| Formula | Space group | Case | Method | Remark | Result | experimental value |
|---|---|---|---|---|---|---|
| 1T-niobium(IV) selenide | - | uniaxial [11̄00] strain of +1.2% | r2SCAN+D3(BJ) | - | lattice constant a 3.511 angstrom; cell length c 6.225 angstrom; volumetric mass density 6.314 g/cm3; average distance from each atom to its closest neighbor 2.600 angstrom; shortest Nb–neighbor distance in the first coordination shell 2.600 angstrom; distance from niobium to the furthest atom in its first coordination sphere 2.605 angstrom | unstrained NbSe2 (1T, P-3m1): a = 3.53, c = 6.29 Å; unstrained NbSe2 (P63/mmc): density 6.3 g/cm³ |
| SnGe5S2Se4 | C2/m | - | MS-PBEl | doubtful: it includes the strain energy of another functional's geometry | formation energy from the elements -0.14 eV/atom | - |
| Mg₄SSeTe₂ | P4̄m2, No. 115 | - | r²SCAN | doubtful: it includes the strain energy of another functional's geometry | formation energy from the elements -1.28 eV/atom | - |
| CoNi₃Ge₂Si₂ | Amm2, No. 38 | - | r²SCAN | - | formation energy from the elements -0.24 eV/atom | - |
| GaYN2 | P-3m1 | - | MACE-MPA-0+D3(BJ) (machine-learned potential) | - | Hill-averaged shear modulus GH 52.76 GPa; E_VRH 137.1 GPa; elastic constant C11 163.8 GPa; elastic constant C12 103.5 GPa; elastic constant C13 65.72 GPa; elastic constant C33 226.4 GPa | - |
| GdHgGa | P6₃/mmc, No. 194 | - | SevenNet-l3i5 (machine-learned potential) | - | formation energy from the elements -0.53 eV/atom | - |
| ordered SnS₁.₅Se₀.₅ | Pm, No. 6 | - | DFT-LDA | doubtful: it includes the strain energy of another functional's geometry | energy relative to the ordered P1̄ structure 1.868 meV atom⁻¹ | - |
| Mg2STe | P-4m2 | - | HSE | - | volumetric mass density 3.124 g/cm3; average distance from each atom to its closest neighbor 2.565 angstrom | - |
| Sc₃Hf₂N₄ | R3̄m, No. 166 | uniaxial [0001] strain of -0.5% | GGA-PBEsol | - | N(E) within ~0.2 eV of EF 0.322 states/eV per atom; strain energy 0.264 meV atom⁻¹; stress along the uniaxial loading direction (positive for tension) -1.450 GPa | - |
| Fe₃CoPtNi₇ | Pmm2, No. 25 | - | GGA-PBEsol | - | atomic volume 11.1 Å^3/atom | - |
| Ga₂Sn₄BiAs | Aem2, No. 39 | under biaxial strain of +2.4% in the (001) plane | DFT-LDA | - | N(E) within ~0.4 eV of EF 0.180 states/eV per atom | - |
| Np₃Te₄ | I4̄3d, No. 220 | - | MACE-MPA-0 (machine-learned potential) | - | atomic volume 28.6 Å^3/atom | volume 29.71 Å³/atom (diffraction) |
| YZnSb | P6₃/mmc, No. 194 | - | PET-OMAD-S (machine-learned potential) | without LO-TO splitting | highest-frequency Γ mode without LO–TO splitting 183 cm⁻¹ | - |
| NaAu₂PO₄ | I4̄2m, No. 121 | - | SevenNet-0 (machine-learned potential) | - | formation energy from the elements -1.21 eV/atom | - |
| TlAlPo2 | I4/mcm | - | PET-MAD-S 1.6 (machine-learned potential) | - | atomic volume 34.7 Å^3/atom | - |
| Ta6GaAl | P-6m2 | - | HSE | doubtful: it includes the strain energy of another functional's geometry | formation energy from the elements -0.05 eV/atom | - |
| Ca₄HgTe₄S | Immm, No. 71 | - | evGW0@r2SCAN | - | computed lowest direct bandgap 1.822 eV | - |
| lutetium triiodide | P6₃/m, No. 176 | [0001]–[112̄0] shear strain: +5.4% | r2SCAN+D3(BJ) | - | orientationally averaged effective hole mass (harmonic average) 0.501 m_0; strain energy 3.231 meV atom⁻¹; shear stress τ 0.438 GPa | - |
| KZnSbBr2Cl4 | C2 | - | r2SCAN+rVV10 | doubtful | conduction-band effective mass 1.09 m_0 | - |
| NbRuSi | Pnma, No. 62 | - | GGA-PBEsol | - | N(E) within ~0.4 eV of EF 0.675 states/eV per atom | - |
| Ir₃Au | I4/mmm, No. 139 | in the Ir₃Rh lattice | r²SCAN | doubtful | average Fermi velocity 4.299 10⁵ m/s | - |
| Ta3NbW2Ag2 | Pmm2 | at 12 GPa | r²SCAN | - | N(E) within ~0.2 eV of EF 0.769 states/eV per atom | - |
| Sc₂In₂Al₃N₇ | Cm, No. 8 | uniaxially strained by -2.4% along [010], zero transverse strain | CHGNet 0.3.0+D3(BJ) (machine-learned potential) | - | strain energy 5.877 meV atom⁻¹; stress along the uniaxial loading direction (positive for tension) -8.232 GPa | - |
| LaYH₂I₄ | C2/m, No. 12 | - | HSE03 | - | computed lowest direct bandgap 3.634 eV; orientationally averaged effective hole mass (harmonic average) 1.560 m_0 | - |
| Na₄UO₅ | I4/m, No. 87 | uniaxial [001] strain of +2.25% | r²SCAN | - | lattice constant a 7.432 angstrom; cell length c 4.737 angstrom; volumetric mass density 5.204 g/cm3; average distance from each atom to its closest neighbor 2.177 angstrom; shortest O–neighbor distance in the first coordination shell 2.017 angstrom; distance from oxygen to the furthest atom in its first coordination sphere 2.368 angstrom | unstrained Na4UO5 (I4/m): a = 7.557, c = 4.641 Å |
| Zr2Ti2CrN5 | Cm | spins 120° spiral | r²SCAN | - | net magnetic moment μ 0.00 μB per atom | - |
| zirconium orthogermanate | P4/nbm, No. 125 | under biaxial strain of +2% in the (001) plane | rev-vdW-DF2 | doubtful | conduction-band effective mass 1.60 m_0 | - |
| TaWCo₆ | Pmm2, No. 25 | under biaxial strain of -1% in the (001) plane | GGA-PBEsol | - | distance from tungsten to the furthest atom in its first coordination sphere 2.555 angstrom; εzz (z normal to the (001) plane) 0.874 % | - |
| CoNi₂Al | P4/mmm, No. 123 | - | GGA-PBEsol | - | volumetric mass density 7.728 g/cm3; average distance from each atom to its closest neighbor 2.485 angstrom; lattice constant a 3.514 angstrom; cell length c 3.537 angstrom; average distance from the Al site to its 12 nearest neighbors 2.490 angstrom | - |
| Ba₃FeSn₂O₉ | P3̄m1, No. 164 | at 2.5 gigapascals | PBEsol+DMFT | - | maximum PM-phase persistent d-shell moment 3.904 μ_B; largest instantaneous d-shell magnetic moment 4.046 μ_B | - |
| Sn₄SiCGe₄ | P1, No. 1 | at 3 gigapascals | GAM | - | computed energy band gap 0.27 eV | - |
| Ta₃GaC₂ | P6₃/mmc, No. 194 | - | PET-OMAD-S (machine-learned potential) | - | atomic volume 13.0 Å^3/atom | - |